{"compound": "zinc-blende GaSb", "space_group": "F-43m", "method": "DFT (LDA)", "estimated Vickers hardness (empirical correlation) [GPa]": 5.216, "longitudinal wave velocity of the polycrystalline aggregate [km/s]": 4.218, "speed of sound (shear waves, polycrystal) [km/s]": 2.457, "ΘD (elastic) [K]": 267.9, "experiment": "Knoop hardness = 4.4 GPa, longitudinal speed of sound = 4.3 km/s, transverse speed of sound = 2.52 km/s, Debye temperature = 266 K (referred to 0 K)"}
{"compound": "alpha-elemental tin", "space_group": "Fd-3m", "method": "GFN1-xTB (tight binding)", "estimated Vickers hardness (empirical correlation) [GPa]": 2.662, "longitudinal wave velocity of the polycrystalline aggregate [km/s]": 3.791, "speed of sound (shear waves, polycrystal) [km/s]": 1.755, "ΘD (elastic) [K]": 180.9, "experiment": "Debye temperature = 210 K (gray, calorimetric, low-temperature limit); Sn (I41/amd): Vickers hardness = 7 kgf/mm² (microhardness), longitudinal speed of sound = 3320 m/s (298 K, rolled), transverse speed of sound = 1.67 km/s (polycrystal, 295 K)"}
{"compound": "luzonite-type In0.75Ga0.25As", "space_group": "P-43m", "method": "DFT (LDA)", "estimated Vickers hardness (empirical correlation) [GPa]": 4.547, "longitudinal wave velocity of the polycrystalline aggregate [km/s]": 4.258, "speed of sound (shear waves, polycrystal) [km/s]": 2.309, "ΘD (elastic) [K]": 258.2}
{"compound": "germanium", "method": "PBE+D3(BJ)", "estimated Vickers hardness (empirical correlation) [GPa]": 6.869, "longitudinal wave velocity of the polycrystalline aggregate [km/s]": 4.900, "speed of sound (shear waves, polycrystal) [km/s]": 2.972, "ΘD (elastic) [K]": 341.8, "experiment": "microindentation hardness = 800 kgf/mm² (single crystal), longitudinal speed of sound = 5.32 km/s, transverse speed of sound = 3.26 km/s, Debye temperature = 360 K (approximate value)"}
{"compound": "carbon", "space_group": "Fd-3m", "method": "PET-OMat-S (machine-learned potential)", "estimated Vickers hardness (empirical correlation) [GPa]": 74.47, "longitudinal wave velocity of the polycrystalline aggregate [km/s]": 17.59, "speed of sound (shear waves, polycrystal) [km/s]": 11.88, "ΘD (elastic) [K]": 2160, "experiment": "microindentation hardness = 100 GPa (diamond), longitudinal speed of sound = 18240 m/s (diamond), transverse speed of sound = 12.31 km/s (cubic, 298 K, quasi-isotropic), Debye temperature = 1860 K (diamond, approximate)"}
{"compound": "indium monoantimonide", "method": "optB86b-vdW", "estimated Vickers hardness (empirical correlation) [GPa]": 2.828, "longitudinal wave velocity of the polycrystalline aggregate [km/s]": 3.421, "speed of sound (shear waves, polycrystal) [km/s]": 1.841, "ΘD (elastic) [K]": 186.1, "experiment": "Knoop hardness = 2.2 GPa (sphalerite, 25 g load), longitudinal speed of sound = 3.4 km/s, transverse speed of sound = 1.91 km/s (293 K), Debye temperature = 203 K"}
{"compound": "ordered GaSb0.25As0.75", "space_group": "P-43m", "method": "GFN1-xTB (tight binding)", "estimated Vickers hardness (empirical correlation) [GPa]": 4.107, "longitudinal wave velocity of the polycrystalline aggregate [km/s]": 4.251, "speed of sound (shear waves, polycrystal) [km/s]": 2.303, "ΘD (elastic) [K]": 260.6}
{"compound": "SC16 gallium monoarsenide", "space_group": "Pa-3", "method": "DFT (r2SCAN)", "estimated Vickers hardness (empirical correlation) [GPa]": 7.935, "longitudinal wave velocity of the polycrystalline aggregate [km/s]": 4.967, "speed of sound (shear waves, polycrystal) [km/s]": 3.038, "ΘD (elastic) [K]": 361.4, "experiment": "GaAs (F-43m): Knoop hardness = 750 kgf/mm² (300 K), transverse speed of sound = 3.35 km/s (300 K), Debye temperature = 360 K (effective value at 300 K); GaAs (cubic, F-43m): longitudinal speed of sound = 5.2 km/s"}
{"compound": "In4SbAs3", "space_group": "P-43m", "method": "PBEsol+D3(BJ)", "estimated Vickers hardness (empirical correlation) [GPa]": 3.518, "longitudinal wave velocity of the polycrystalline aggregate [km/s]": 3.881, "speed of sound (shear waves, polycrystal) [km/s]": 2.006, "ΘD (elastic) [K]": 217.9}
{"compound": "boron nitride", "space_group": "F-43m", "method": "PET-OMAD-S (machine-learned potential)", "estimated Vickers hardness (empirical correlation) [GPa]": 50.93, "longitudinal wave velocity of the polycrystalline aggregate [km/s]": 15.20, "speed of sound (shear waves, polycrystal) [km/s]": 9.789, "ΘD (elastic) [K]": 1775, "experiment": "Knoop hardness = 4700 kgf/mm² (cubic, 298 K), longitudinal speed of sound = 16365 m/s (cubic, polycrystal, sintered single-phase compact), transverse speed of sound = 10780 m/s (zinc blende, average calculated from measured elastic moduli), Debye temperature = 1700 K (zincblende)"}
{"compound": "Al4PN3", "space_group": "P-43m", "method": "r2SCAN+SOC", "estimated Vickers hardness (empirical correlation) [GPa]": 14.55, "longitudinal wave velocity of the polycrystalline aggregate [km/s]": 9.878, "speed of sound (shear waves, polycrystal) [km/s]": 5.686, "ΘD (elastic) [K]": 807.8}
{"compound": "InB3P4", "space_group": "P-43m", "method": "PET-OMAD-S (machine-learned potential)", "estimated Vickers hardness (empirical correlation) [GPa]": 10.68, "longitudinal wave velocity of the polycrystalline aggregate [km/s]": 7.553, "speed of sound (shear waves, polycrystal) [km/s]": 4.285, "ΘD (elastic) [K]": 580.2}
{"compound": "Ge5C3", "space_group": "P-43m", "method": "DFT (PBE)", "estimated Vickers hardness (empirical correlation) [GPa]": 14.20, "longitudinal wave velocity of the polycrystalline aggregate [km/s]": 6.694, "speed of sound (shear waves, polycrystal) [km/s]": 4.106, "ΘD (elastic) [K]": 548.8}
{"compound": "In4PN3", "space_group": "P-43m", "method": "DFT (r2SCAN)", "estimated Vickers hardness (empirical correlation) [GPa]": 6.772, "longitudinal wave velocity of the polycrystalline aggregate [km/s]": 5.287, "speed of sound (shear waves, polycrystal) [km/s]": 2.691, "ΘD (elastic) [K]": 343.6}
{"compound": "zinc-blende AlP", "space_group": "F-43m", "method": "MACE-MPA-0 (machine-learned potential)", "estimated Vickers hardness (empirical correlation) [GPa]": 6.701, "longitudinal wave velocity of the polycrystalline aggregate [km/s]": 8.163, "speed of sound (shear waves, polycrystal) [km/s]": 4.367, "ΘD (elastic) [K]": 529.1, "experiment": "Vickers hardness = 9.4 GPa (zincblende), Debye temperature = 687 K (300 K)"}
{"compound": "aluminium arsenide", "method": "GFN1-xTB (tight binding)", "estimated Vickers hardness (empirical correlation) [GPa]": 4.157, "longitudinal wave velocity of the polycrystalline aggregate [km/s]": 5.151, "speed of sound (shear waves, polycrystal) [km/s]": 2.656, "ΘD (elastic) [K]": 317.5, "experiment": "microindentation hardness = 5 GPa (sphalerite, 50 g load), longitudinal speed of sound = 5.7 km/s (approximate, derived from GaAs/AlAs superlattice line frequencies with elastic model, along growth axis, Raman folded acoustic phonons), Debye temperature = 417 K (cubic, 300 K)"}
{"compound": "zinc-blende indium mononitride", "method": "DFT (LDA)", "estimated Vickers hardness (empirical correlation) [GPa]": 8.278, "longitudinal wave velocity of the polycrystalline aggregate [km/s]": 5.568, "speed of sound (shear waves, polycrystal) [km/s]": 2.768, "ΘD (elastic) [K]": 375.4, "experiment": "InN (P63mc): Vickers hardness = 11.2 GPa, Debye temperature = 660 K (calorimetric, fit over narrow temperature range, heat capacity Debye fit)"}
{"compound": "Ga4N3P", "space_group": "P-43m", "method": "PET-OMAD-S (machine-learned potential)", "estimated Vickers hardness (empirical correlation) [GPa]": 11.79, "longitudinal wave velocity of the polycrystalline aggregate [km/s]": 6.694, "speed of sound (shear waves, polycrystal) [km/s]": 3.776, "ΘD (elastic) [K]": 527.4}
{"compound": "gallium monophosphide", "method": "DFT (PBE)", "estimated Vickers hardness (empirical correlation) [GPa]": 7.410, "longitudinal wave velocity of the polycrystalline aggregate [km/s]": 6.065, "speed of sound (shear waves, polycrystal) [km/s]": 3.536, "ΘD (elastic) [K]": 421.3, "experiment": "nanoindentation hardness = 10.9 GPa (load 0.01 N), longitudinal speed of sound = 6.3 km/s, transverse speed of sound = 3.75 km/s, Debye temperature = 446 K (300 K)"}
{"compound": "zinc-blende InAs", "space_group": "F-43m", "method": "PET-MAD-S 1.6 (machine-learned potential)", "estimated Vickers hardness (empirical correlation) [GPa]": 3.542, "longitudinal wave velocity of the polycrystalline aggregate [km/s]": 3.948, "speed of sound (shear waves, polycrystal) [km/s]": 2.057, "ΘD (elastic) [K]": 224.6, "experiment": "microindentation hardness = 3.24 GPa (sphalerite), longitudinal speed of sound = 4.28 km/s, transverse speed of sound = 2.35 km/s, Debye temperature = 250.9 K (zincblende, 0 K, calorimetric)"}
{"compound": "ordered Sn0.5Ge0.5", "space_group": "F-43m", "method": "DFT (r2SCAN)", "estimated Vickers hardness (empirical correlation) [GPa]": 5.549, "longitudinal wave velocity of the polycrystalline aggregate [km/s]": 4.343, "speed of sound (shear waves, polycrystal) [km/s]": 2.581, "ΘD (elastic) [K]": 277.6}
{"compound": "ordered Sn0.125Ge0.875", "space_group": "P-43m", "method": "PET-OMAD-S (machine-learned potential)", "estimated Vickers hardness (empirical correlation) [GPa]": 5.094, "longitudinal wave velocity of the polycrystalline aggregate [km/s]": 4.400, "speed of sound (shear waves, polycrystal) [km/s]": 2.505, "ΘD (elastic) [K]": 286.6}
{"compound": "In4Sb3P", "space_group": "P-43m", "method": "DFT (LDA)", "estimated Vickers hardness (empirical correlation) [GPa]": 3.521, "longitudinal wave velocity of the polycrystalline aggregate [km/s]": 3.826, "speed of sound (shear waves, polycrystal) [km/s]": 2.037, "ΘD (elastic) [K]": 214.3}
{"compound": "ordered InSb0.25P0.75", "space_group": "P-43m", "method": "DFT (LDA)", "estimated Vickers hardness (empirical correlation) [GPa]": 4.413, "longitudinal wave velocity of the polycrystalline aggregate [km/s]": 4.417, "speed of sound (shear waves, polycrystal) [km/s]": 2.365, "ΘD (elastic) [K]": 262.9}
{"compound": "Al4P3N", "space_group": "P-43m", "method": "SevenNet-l3i5 (machine-learned potential)", "estimated Vickers hardness (empirical correlation) [GPa]": 5.418, "longitudinal wave velocity of the polycrystalline aggregate [km/s]": 7.782, "speed of sound (shear waves, polycrystal) [km/s]": 3.774, "ΘD (elastic) [K]": 484.5}
{"compound": "diamond cubic Si", "space_group": "Fd-3m", "method": "PET-OMat-S (machine-learned potential)", "estimated Vickers hardness (empirical correlation) [GPa]": 9.032, "longitudinal wave velocity of the polycrystalline aggregate [km/s]": 8.528, "speed of sound (shear waves, polycrystal) [km/s]": 5.118, "ΘD (elastic) [K]": 616.7, "experiment": "Knoop hardness = 1150 kgf/mm² (cubic, 298 K), longitudinal speed of sound = 8.43 km/s (approximate), transverse speed of sound = 5.34 km/s, Debye temperature = 640 K (diamond, 300 K)"}
{"compound": "ordered In0.75Ga0.25Sb", "space_group": "P-43m", "method": "DFT (LDA)", "remark": "doubtful", "estimated Vickers hardness (empirical correlation) [GPa]": 2.381, "longitudinal wave velocity of the polycrystalline aggregate [km/s]": 3.494, "speed of sound (shear waves, polycrystal) [km/s]": 1.651, "ΘD (elastic) [K]": 173.6}